r2SCAN meta-GGA gives Al2Ti2SnSi2O13 in #149 (temperature: 300) a κL along the highest-κ direction at 300 K (r2SCAN, BTE) of 16.21 W/m-K, an average LTC at 300 K excluding isotope scattering, from r2SCAN Boltzmann transport calculations of 14.58 W/m-K, a 4-phonon to total scattering rate ratio for heat-carrying modes (phonon BTE, r2SCAN, 300 K) of 3.0 %, a phonon mean-free-path at a normalised accumulated thermal conductivity of 0.5 at 300 K (Peierls–Boltzmann equation, r²SCAN) of 132.4 nm, a lattice thermal conductivity along the a axis at 300 K from the Boltzmann transport equation with r2SCAN of 16.21 W/m-K and a lattice thermal conductivity along the b axis at 300 K (BTE, r2SCAN) of 16.21 W/m-K.
r²SCAN+rVV10 gives ordered In0.5Ga0.5Te in #8 a κL along the highest-κ direction at 300 K (r2SCAN, BTE) of 6.05 W/m-K.
r2SCAN meta-GGA gives CaB2O4-I (temperature: 300) a κL along the highest-κ direction at 300 K (r2SCAN, BTE) of 8.22 W/m-K, an average LTC at 300 K excluding isotope scattering, from r2SCAN Boltzmann transport calculations of 4.56 W/m-K, a 4-phonon to total scattering rate ratio for heat-carrying modes (phonon BTE, r2SCAN, 300 K) of 19.1 %, a phonon mean-free-path at a normalised accumulated thermal conductivity of 0.5 at 300 K (Peierls–Boltzmann equation, r²SCAN) of 5.1 nm, a lattice thermal conductivity along the a axis at 300 K from the Boltzmann transport equation with r2SCAN of 2.53 W/m-K and a lattice thermal conductivity along the b axis at 300 K (BTE, r2SCAN) of 8.22 W/m-K.
r2SCAN meta-GGA gives NbBO4 in #141 (temperature: 300) a κL along the highest-κ direction at 300 K (r2SCAN, BTE) of 46.22 W/m-K, an average LTC at 300 K excluding isotope scattering, from r2SCAN Boltzmann transport calculations of 38.65 W/m-K, a 4-phonon to total scattering rate ratio for heat-carrying modes (phonon BTE, r2SCAN, 300 K) of 2.2 %, a phonon mean-free-path at a normalised accumulated thermal conductivity of 0.5 at 300 K (Peierls–Boltzmann equation, r²SCAN) of 109.2 nm, a lattice thermal conductivity along the a axis at 300 K from the Boltzmann transport equation with r2SCAN of 34.60 W/m-K and a lattice thermal conductivity along the b axis at 300 K (BTE, r2SCAN) of 34.60 W/m-K.
r2SCAN meta-GGA gives AlSnSbO6 in #149 (temperature: 300) a κL along the highest-κ direction at 300 K (r2SCAN, BTE) of 29.40 W/m-K, an average LTC at 300 K excluding isotope scattering, from r2SCAN Boltzmann transport calculations of 27.06 W/m-K, a 4-phonon to total scattering rate ratio for heat-carrying modes (phonon BTE, r2SCAN, 300 K) of 1.9 %, a phonon mean-free-path at a normalised accumulated thermal conductivity of 0.5 at 300 K (Peierls–Boltzmann equation, r²SCAN) of 90.5 nm, a lattice thermal conductivity along the a axis at 300 K from the Boltzmann transport equation with r2SCAN of 24.93 W/m-K and a lattice thermal conductivity along the b axis at 300 K (BTE, r2SCAN) of 24.93 W/m-K.
r²SCAN+rVV10 predicts that Tl2Sn2TeS4 in #15 (temperature: 300) has a κL along the highest-κ direction at 300 K (r2SCAN, BTE) of 0.68 W/m-K, an average LTC at 300 K excluding isotope scattering, from r2SCAN Boltzmann transport calculations of 0.60 W/m-K, a 4-phonon to total scattering rate ratio for heat-carrying modes (phonon BTE, r2SCAN, 300 K) of 20.5 %, a phonon mean-free-path at a normalised accumulated thermal conductivity of 0.5 at 300 K (Peierls–Boltzmann equation, r²SCAN) of 18.9 nm, a lattice thermal conductivity along the a axis at 300 K from the Boltzmann transport equation with r2SCAN of 0.67 W/m-K and a lattice thermal conductivity along the b axis at 300 K (BTE, r2SCAN) of 0.52 W/m-K.
r2SCAN meta-GGA gives RhSnSbO6 in #7 a κL along the highest-κ direction at 300 K (r2SCAN, BTE) of 24.65 W/m-K.
r2SCAN meta-GGA predicts that RbCa2Y3In2Te8 in #12 (temperature: 300) has a κL along the highest-κ direction at 300 K (r2SCAN, BTE) of 1.55 W/m-K, an average LTC at 300 K excluding isotope scattering, from r2SCAN Boltzmann transport calculations of 1.40 W/m-K, a proportion of the scattering of heat-conducting phonons due to four-phonon processes at 300 K with the r²SCAN meta-GGA of 14 %, a phonon mean-free-path at a normalised accumulated thermal conductivity of 0.5 at 300 K (Peierls–Boltzmann equation, r²SCAN) of 15.2 nm, a lattice thermal conductivity along the a axis at 300 K from the Boltzmann transport equation with r2SCAN of 1.50 W/m-K and a lattice thermal conductivity along the b axis at 300 K (BTE, r2SCAN) of 1.42 W/m-K.
r²SCAN+rVV10 gives BaSe3 in #113 (temperature: 300) a κL along the highest-κ direction at 300 K (r2SCAN, BTE) of 1.34 W/m-K, an average LTC at 300 K excluding isotope scattering, from r2SCAN Boltzmann transport calculations of 1.33 W/m-K, a 4-phonon to total scattering rate ratio for heat-carrying modes (phonon BTE, r2SCAN, 300 K) of 6.9 %, a phonon mean-free-path at a normalised accumulated thermal conductivity of 0.5 at 300 K (Peierls–Boltzmann equation, r²SCAN) of 15.3 nm, a lattice thermal conductivity along the a axis at 300 K from the Boltzmann transport equation with r2SCAN of 1.34 W/m-K and a lattice thermal conductivity along the b axis at 300 K (BTE, r2SCAN) of 1.34 W/m-K. Measurements on it find a thermal conductivity of 1.07 W/(m K) (polycrystal, 295 K, total thermal conductivity of a semiconductor).
r²SCAN+rVV10 gives Mg2CdCl6 in P-31m (temperature: 300) a κL along the highest-κ direction at 300 K (r2SCAN, BTE) of 3.40 W/m-K, an average LTC at 300 K excluding isotope scattering, from r2SCAN Boltzmann transport calculations of 2.57 W/m-K, a 4-phonon to total scattering rate ratio for heat-carrying modes (phonon BTE, r2SCAN, 300 K) of 7.2 %, a phonon mean-free-path at a normalised accumulated thermal conductivity of 0.5 at 300 K (Peierls–Boltzmann equation, r²SCAN) of 24.8 nm, a lattice thermal conductivity along the a axis at 300 K from the Boltzmann transport equation with r2SCAN of 3.40 W/m-K and a lattice thermal conductivity along the b axis at 300 K (BTE, r2SCAN) of 3.40 W/m-K.
r²SCAN+rVV10 predicts that Cs4Si4Te3Se7 in #198 (temperature: 300) has a κL along the highest-κ direction at 300 K (r2SCAN, BTE) of 0.19 W/m-K, an average LTC at 300 K excluding isotope scattering, from r2SCAN Boltzmann transport calculations of 0.19 W/m-K, a 4-phonon to total scattering rate ratio for heat-carrying modes (phonon BTE, r2SCAN, 300 K) of 14.3 %, a phonon mean-free-path at a normalised accumulated thermal conductivity of 0.5 at 300 K (Peierls–Boltzmann equation, r²SCAN) of 6.3 nm, a lattice thermal conductivity along the a axis at 300 K from the Boltzmann transport equation with r2SCAN of 0.19 W/m-K and a lattice thermal conductivity along the b axis at 300 K (BTE, r2SCAN) of 0.19 W/m-K.
r2SCAN meta-GGA predicts that Y5NbMo2O16 in #13 (temperature: 300) has a κL along the highest-κ direction at 300 K (r2SCAN, BTE) of 2.91 W/m-K, an average LTC at 300 K excluding isotope scattering, from r2SCAN Boltzmann transport calculations of 2.29 W/m-K, a 4-phonon to total scattering rate ratio for heat-carrying modes (phonon BTE, r2SCAN, 300 K) of 6.3 %, a phonon mean-free-path at a normalised accumulated thermal conductivity of 0.5 at 300 K (Peierls–Boltzmann equation, r²SCAN) of 12.0 nm, a lattice thermal conductivity along the a axis at 300 K from the Boltzmann transport equation with r2SCAN of 2.33 W/m-K and a lattice thermal conductivity along the b axis at 300 K (BTE, r2SCAN) of 1.91 W/m-K.